Simulation summary

DFT (r2SCAN) gives In<sub>3</sub>ScSe<sub>6</sub> (space group R3) a harmonic average of the effective mass of holes over crystal directions of 0.768 mₑ.
DFT (PBEsol) predicts that TiZrHfN<sub>3</sub> (space group P-6m2) has an elastic constant C<sub>33</sub> of 579.6 GPa, an elastic constant C<sub>44</sub> of 105.8 GPa, a Poisson's ratio (Voigt–Reuss–Hill average) of 0.265, an aggregate compressional wave velocity V<sub>P</sub> of 7.205 km s⁻¹, a S-wave velocity of the polycrystalline material of 4.075 km s⁻¹ and a Debye temperature from elastic constants of 609.3 K.
DFT (PBEsol) predicts that ZnPdCa<sub>4</sub> (space group P4/mmm) has a D(E) averaged from about 0.2 eV below to about 0.2 eV above E<sub>F</sub> of 0.711 states/eV per atom, a G<sub>VRH</sub> of 17.85 GPa, a Hill-averaged Young's modulus of 44.71 GPa, an elastic constant C<sub>11</sub> of 63.84 GPa, an elastic constant C<sub>12</sub> of 15.91 GPa and an elastic constant C<sub>13</sub> of 17.72 GPa.
r2SCAN-L gives SnNiF<sub>6</sub> (space group R-3) a largest local magnetic moment (spin contribution) of 1.742 μ_B.
DFT (PBEsol) predicts that Mg4TeSe3 (space group Pm-3m) (-2% biaxial strain in the (111) plane) has a lowest optical phonon frequency at Γ (imaginary shown as negative) of 49.65 cm^-1.
DFT (r2SCAN) predicts that AlGa<sub>2</sub>PAs<sub>2</sub> (space group Imm2) has a unit cell dimension a of 3.961 Å, a lattice parameter b of 3.963 Å, a c-axis length of 16.78 Å, a theoretical density of 4.377 g/cm3 and an average nearest-neighbor distance of 2.415 Å.
SCAN gives GaIn<sub>2</sub>N<sub>2</sub>As (space group P3m1) (+3% shear strain between [1-100] and [11-20]) a calculated band-gap energy of 0.00 eV.
DFT (PBEsol) predicts that Li3AgCl4 (space group R3m) (+1% biaxial strain in the (0001) plane) has a lowest optical phonon frequency at Γ (imaginary shown as negative) of 23.73 cm^-1, an average ε<sub>∞</sub> of 2.862, a long-wavelength index of refraction (isotropic average) of 1.692 and a Δn (n<sub>e</sub> − n<sub>o</sub>) of -0.011.
DFT (r2SCAN) predicts that ordered Cd<sub>0.5</sub>Zn<sub>0.5</sub>O (space group Pmn2<sub>1</sub>) has a theoretical density of 6.344 g/cm3, an average nearest-neighbor distance of 2.019 Å, a unit cell dimension a of 3.392 Å, a lattice parameter b of 6.128 Å, a c-axis length of 5.284 Å and an O-site bond length averaged over the 4 nearest neighbours of 2.090 Å.
DFT (LDA) gives CdPSe<sub>3</sub> (space group R-3) a ΔH<sub>f</sub> of -0.28 eV/atom.
DFT (PBEsol) gives AgNaLa<sub>2</sub>Ba<sub>2</sub>S<sub>6</sub> (space group Amm2) a calculated band-gap energy of 1.85 eV.
r2SCANh+SOC gives Cd4ZnTe5 (space group R3m) a calculated direct gap E<sub>g</sub>,dir of 1.387 eV. Experimentally, Cd4ZnTe5 (alloy, F-43m) has a band gap of 1.57 eV (300 K, optical transmission cut-on).
DFT (PBEsol) gives LaAg (space group Cmcm) a resistivity ρ at 300 K of 96.7 micro-ohm cm. Measurements on LaAg (cubic, Pm-3m) find a resistivity of 40 μΩ cm (298 K, approximate value).
r2SCAN+SOC predicts that Al<sub>5</sub>NbTaTi (space group P4/mmm) has a calculated band-gap energy of 0.00 eV.
r2SCAN+D3(BJ) predicts that Rb2HfCl2I4 (space group C2/m) has a calculated band-gap energy of 2.67 eV.
DFT (r2SCAN) predicts that ZnBeSe<sub>2</sub> (space group Pmn2<sub>1</sub>) has a volume per atom of 19.8 Å3/atom.